DFT results

1. Si4GeSn3 (#8): HSE06 (remark: doubtful) computed lowest direct band-gap energy E_dir 0.323 eV
2. MgB2GeN4 (I-42m), +2.4% uniaxial strain along [100]: rev-vdW-DF2 computed lowest direct band-gap energy E_dir 3.119 eV
3. tetragonal potassium azide (#140): LDA computed lowest direct band-gap energy E_dir 4.110 eV
4. 2H-tungsten(IV) selenide (#194), +2.4% shear strain between [11-20] and [1-100]: HSE06+D3 computed lowest direct band-gap energy E_dir 2.037 eV, strain energy 3.135 meV atom⁻¹, shear stress 2.072 GPa [experiment: WSe2 (P63/mmc): smallest direct gap 1.69 eV (as the energy of the A exciton, extrapolated to 0 K, by reflectance contrast spectroscopy, on a flake 20 nm thick)]
5. Mg4SnZnO6 (#164): AM05 computed lowest direct band-gap energy E_dir 1.185 eV
6. Zr2TiS3H3I3 (#8), on the lattice of Zr2TiS3H3Br3: HSE06+D3(BJ) computed lowest direct band-gap energy E_dir 2.349 eV
7. Ca2LaNbO6 (#146): GAM computed lowest direct band-gap energy E_dir 3.670 eV
8. Hg2Zn5S4Se3 (#160): B3LYP computed lowest direct band-gap energy E_dir 1.020 eV
9. MgGa2GeO6 (#146), on the lattice of MgGa2SnO6: DD-r2SCANH computed lowest direct band-gap energy E_dir 5.524 eV
10. CdZn3S4 (Amm2), -1.6% biaxial strain in the (001) plane: B3LYP computed lowest direct band-gap energy E_dir 3.112 eV [experiment: Cd0.25Zn0.75S (alloy, P63mc): band gap 3.2 eV (film, optical absorption)]
11. RbNaMgO2 (C2/c), at 20 GPa: HSE06 computed lowest direct band-gap energy E_dir 5.675 eV
12. titanium triselenide (TiSe3) (#11), +3.6% shear strain between [010] and [100]: HSE06+D3(BJ) computed lowest direct band-gap energy E_dir 0.622 eV
13. CsRb3S2 (P-4m2): HSE06 computed lowest direct band-gap energy E_dir 2.865 eV
14. Be4Te3Se (#38), +3% biaxial strain in the (010) plane: PBEsol computed lowest direct band-gap energy E_dir 1.485 eV
15. InGa2Al3As6 (#156): r2SCAN+SOC computed lowest direct band-gap energy E_dir 0.893 eV
16. Li2TlAsI6 (#148): HSE06 computed lowest direct band-gap energy E_dir 2.694 eV, harmonic average of the effective mass of holes over crystal directions 0.536 m_0, Voigt–Reuss–Hill shear modulus 6.75 GPa, E_Hill 16.91 GPa, elastic modulus C11 27.68 GPa, elastic modulus C12 8.15 GPa
17. CaF2 (Fm-3m): revPBE0 computed lowest direct band-gap energy E_dir 10.73 eV [experiment: smallest direct gap 11.7 eV (fluorite, single crystal, Γ15-Γ1 interband transition, above exciton peak, reflection spectra)]
18. SbAsN6 (#146), +1% uniaxial strain along [11-20]: PBEsol computed lowest direct band-gap energy E_dir 0.815 eV
19. InSiTe3 (#162): LDA computed lowest direct band-gap energy E_dir 0.575 eV
20. LiZrPtIn (#216), +2% biaxial strain in the (001) plane: PBEsol+SOC computed lowest direct band-gap energy E_dir 1.397 eV
21. ScIn2GaN4 (C2/m), +1.5% biaxial strain in the (010) plane: DD-RSH-CAM computed lowest direct band-gap energy E_dir 2.097 eV
22. BaCdO2 (#152), on the lattice of BaZnO2: mBEEF computed lowest direct band-gap energy E_dir 2.641 eV
23. HfPdGe (#216), on the lattice of TiPdGe: GW (G0W0 from PBE) computed lowest direct band-gap energy E_dir 2.126 eV
24. PbSiS4 (#82): PBEsol computed lowest direct band-gap energy E_dir 0.994 eV
25. KAlSe2 (I4/mcm): DD-r2SCANH computed lowest direct band-gap energy E_dir 4.803 eV
26. Rb2ThPbSeS3 (Pm): r²SCAN computed lowest direct band-gap energy E_dir 2.450 eV
27. LiO2Cl (#63), at 2 GPa: DD-r2SCANH computed lowest direct band-gap energy E_dir 7.485 eV
28. ilmenite CdSnO3 (R-3), -1.5% uniaxial strain along [11-20]: GW (G0W0 from PBE) computed lowest direct band-gap energy E_dir 2.416 eV [experiment: unstrained CdSnO3 (ilmenite, R-3): band gap 3.07 eV]
29. Au2TiSe3 (#44): HSE06 computed lowest direct band-gap energy E_dir 1.167 eV
30. Sn2PbGeSe2Te2 (#6): LDA (remark: doubtful: the gap is so narrow that the bands may be crossed or inverted) computed lowest direct band-gap energy E_dir 0.299 eV
31. CuAuCdSnTe4 (#82): revPBE0 computed lowest direct band-gap energy E_dir 0.985 eV
32. SrPb3S4 (#166): HSE06 computed lowest direct band-gap energy E_dir 1.467 eV